{"compound": "B1 NaI", "system": "Te_I center, 1 in 16", "expt.": "undoped NaI (Fm-3m): optical gap = 5.6 eV (lowest absorption peak)", "method": "PW91", "theoretical widest gap near the Fermi level [eV]": 3.025, "theoretical gap between filled and empty levels [eV]": 0.000}
{"compound": "Sb3AsSe3", "space_group": "R3m, No. 160", "method": "DFT-PBEsol", "theoretical widest gap near the Fermi level [eV]": 1.019, "theoretical gap between filled and empty levels [eV]": 1.019}
{"compound": "ordered In0.5GaAl0.5S3", "space_group": "R3, No. 146", "system": "neutral In_Ga center (site 1 of 2), 30-atom cell", "method": "DFT (LDA)", "theoretical widest gap near the Fermi level [eV]": 1.051, "theoretical gap between filled and empty levels [eV]": 1.051}
{"compound": "ordered Mg0.2Zn0.8O", "space_group": "R3m, No. 160", "system": "Mn_Zn center (site 4 of 4), 1 in 12", "expt.": "Mg0.2Zn0.8O (wurtzite, P63mc): band gap = 3.58 eV (film, 300 K, UV-Vis transmittance and reflectance)", "method": "DFT-PBE", "remark": "doubtful", "theoretical widest gap near the Fermi level [eV]": 0.506}
{"compound": "ordered AlP0.2As0.6Sb0.2", "space_group": "P1, No. 1", "system": "neutral v_Al center (next to 1 As, 1 P and 2 Sb), 30-atom cell", "method": "DFT-r2SCAN", "theoretical widest gap near the Fermi level [eV]": 0.346, "theoretical gap between filled and empty levels [eV]": 0.000}
{"compound": "ordered Hf0.75Zr0.25O2", "space_group": "P1, No. 1", "system": "neutral v_O center (site 2 of 8), 24-atom cell", "method": "DFT (LDA)", "theoretical widest gap near the Fermi level [eV]": 2.560, "theoretical gap between filled and empty levels [eV]": 0.983}
{"compound": "orthorhombic PbBaO3", "system": "neutral H_i center, 30-atom cell", "method": "r²SCAN+D3(BJ)", "theoretical widest gap near the Fermi level [eV]": 0.200, "theoretical gap between filled and empty levels [eV]": 0.000}
{"compound": "ordered Sn0.125Si0.875C", "space_group": "Cm, No. 8", "system": "N_C center (site 3 of 8), 1 in 16", "method": "DFT-r2SCAN", "theoretical widest gap near the Fermi level [eV]": 1.262, "theoretical gap between filled and empty levels [eV]": 0.000}
{"compound": "Y2ScAlN4", "space_group": "R-3m", "method": "BLYP", "theoretical widest gap near the Fermi level [eV]": 0.401, "theoretical gap between filled and empty levels [eV]": 0.401}
{"compound": "Mg6S4TeSe", "space_group": "P3, No. 143", "system": "Ag_Mg center (next to 4 S), 16.7% Ag", "method": "DFT-PBEsol", "theoretical widest gap near the Fermi level [eV]": 2.483, "theoretical gap between filled and empty levels [eV]": 0.000}
{"compound": "ordered SnS1.5Se0.5", "space_group": "P1, No. 1", "method": "PBE0", "theoretical widest gap near the Fermi level [eV]": 2.052, "theoretical gap between filled and empty levels [eV]": 2.052}
{"compound": "Zn3Cd3S4Se2", "space_group": "P3m1, No. 156", "system": "neutral v_Zn center (site 3 of 3), 36-atom cell", "method": "WC", "remark": "doubtful: the moment doesn't fit the electron count, so bands are partly filled on this k-mesh", "theoretical widest gap near the Fermi level [eV]": 0.707, "theoretical gap between filled and empty levels [eV]": 0.000}
{"compound": "AlGaInN3", "space_group": "P3m1, No. 156", "system": "neutral Al_i center, 36-atom cell", "method": "DFT-PBEsol", "theoretical widest gap near the Fermi level [eV]": 0.633, "theoretical gap between filled and empty levels [eV]": 0.000}
{"compound": "ordered Hf0.25Zr0.75O2", "space_group": "Amm2, No. 38", "system": "N_O center (site 1 of 6), 6.25% N", "method": "PBE0@PBE", "theoretical widest gap near the Fermi level [eV]": 3.204, "theoretical gap between filled and empty levels [eV]": 2.318, "net spin moment of the cell [μB]": 1, "largest spin moment on one atom [μB]": 0.227}
{"compound": "beta-Ge3N4", "space_group": "P63/m", "method": "HSEsol", "theoretical widest gap near the Fermi level [eV]": 3.329, "theoretical gap between filled and empty levels [eV]": 3.329}
{"compound": "Mg6ZnO7", "space_group": "C2/m", "system": "Ga substituting for Mg (site 3 of 3), 1 in 18", "method": "DFT-PBE", "theoretical widest gap near the Fermi level [eV]": 3.027, "theoretical gap between filled and empty levels [eV]": 0.000}